DFT results

AlCu2V in Fm-3m by LDA (VWN) → total magnetic moment per atom 0.30 Bohr magnetons per atom
InMoCa2N in P4/mmm by PBEsol+SOC → total magnetic moment per atom 0.23 Bohr magnetons per atom
FeNiZn2 in P4/mmm by r2SCAN+rVV10 → total magnetic moment per atom 0.63 Bohr magnetons per atom
In4TiSc3 in I4/mmm, same cell size and shape as LuSc3In4 by LDA → total magnetic moment per atom 0.07 Bohr magnetons per atom
SrMoF6 in I4/m, +1% uniaxial strain along [110] by HSE06 → total magnetic moment per atom 0.25 Bohr magnetons per atom
NiRh2LiC in P4/mmm, same cell size and shape as MgRh2NiC by PBEsol+SOC → total magnetic moment per atom 0.00 Bohr magnetons per atom
Zn2Co in P-3m1 by r²SCAN → total magnetic moment per atom 0.54 Bohr magnetons per atom
1T-VS2, shear strain of +1.12% between the [11-20] and [0001] directions by PBEsol+SOC → total magnetic moment per atom 0.18 Bohr magnetons per atom
Heusler AlCo2V by r2SCAN+rVV10 → total magnetic moment per atom 0.50 Bohr magnetons per atom [lab value: saturation moment per atom 0.487 μB (Heusler)]
TiZr2VN4 in Cmmm by AM05+SOC → total magnetic moment per atom 0.13 Bohr magnetons per atom
MgNbCuNi in F-43m, on the lattice of MgNbIrNi by WC → total magnetic moment per atom 0.00 Bohr magnetons per atom
Fe2RuIrSr2Ge4 in C222 by HSEsol → total magnetic moment per atom 0.59 Bohr magnetons per atom
RuNi in P4/mmm, same cell size and shape as NiPt by TPSS → total magnetic moment per atom 0.00 Bohr magnetons per atom
AuAg2MnS4 in I-42m, +0.5% equibiaxial strain in (001) by LDA → total magnetic moment per atom 0.25 Bohr magnetons per atom
Fe2Co in C2/m by GGA-PBEsol → total magnetic moment per atom 2.29 Bohr magnetons per atom
cubic ZrMnF6, +1% equibiaxial strain in (001) by GGA-PBEsol → total magnetic moment per atom 0.62 Bohr magnetons per atom
RhNaF6 in R-3 by LDA → total magnetic moment per atom 0.25 Bohr magnetons per atom
Cs2PuCl6 in P-3m1, +0.8% biaxial strain in the (11-20) plane by LDA+U → total magnetic moment per atom 0.44 Bohr magnetons per atom
RbCrS2 in R3m, -1% biaxial strain in the (10-10) plane by MS-PBEl → total magnetic moment per atom 0.75 Bohr magnetons per atom
EuC2 in I4/mmm by PBEsol+U+SOC (remark: doubtful: the result may owe much to the strain of another method's geometry) → total magnetic moment per atom 2.26 Bohr magnetons per atom [lab value: EuC2 (C2/c): saturation moment per atom 2.233 μB (ceramic, 2.5 K, vibrating sample magnetometry up to 14 T)]
MnTiTe4 in P-3m1 by LDA → total magnetic moment per atom 0.45 Bohr magnetons per atom
GaMn2AgTe4 in I-42m, same cell size and shape as AgZn2GaTe4 by optB88-vdW → total magnetic moment per atom 1.23 Bohr magnetons per atom
ZnCo4 in I4/m, at 16 gigapascals by GGA-PBEsol → total magnetic moment per atom 1.12 Bohr magnetons per atom
ScSbNi2O6 in R3 by HISS (remark: not the ground state) → total magnetic moment per atom 0.40 Bohr magnetons per atom
Fe2YGeSi in I4mm, +1.5% equibiaxial strain in (001) by r²SCAN (remark: doubtful: it relaxed to a cell whose proportions differ from the given one's by over 8%) → total magnetic moment per atom 1.02 Bohr magnetons per atom
Au4MnHf in P4/mmm by HSE12s → total magnetic moment per atom 0.74 Bohr magnetons per atom
MnSi2 in P6_422 by revTPSS → total magnetic moment per atom 0.33 Bohr magnetons per atom
NbTi3C2N2 in Pmm2 by HSE06 → total magnetic moment per atom 0.22 Bohr magnetons per atom
InRh2Fe in P4/mmm, at 12 gigapascals by vdW-DF2 → total magnetic moment per atom 1.05 Bohr magnetons per atom
MoCs2OBr5 in I4mm, -3% equibiaxial strain in (001) by N12-SX → total magnetic moment per atom 0.11 Bohr magnetons per atom
CoWF6 in R-3, on the lattice of MnWF6 by MS-B86bl → total magnetic moment per atom 0.12 Bohr magnetons per atom
ilmenite-type MnCoO3 by HSE06 → total magnetic moment per atom 0.00 Bohr magnetons per atom [lab value: saturation moment per atom 0.14 μB (ilmenite, approximate, per formula unit)]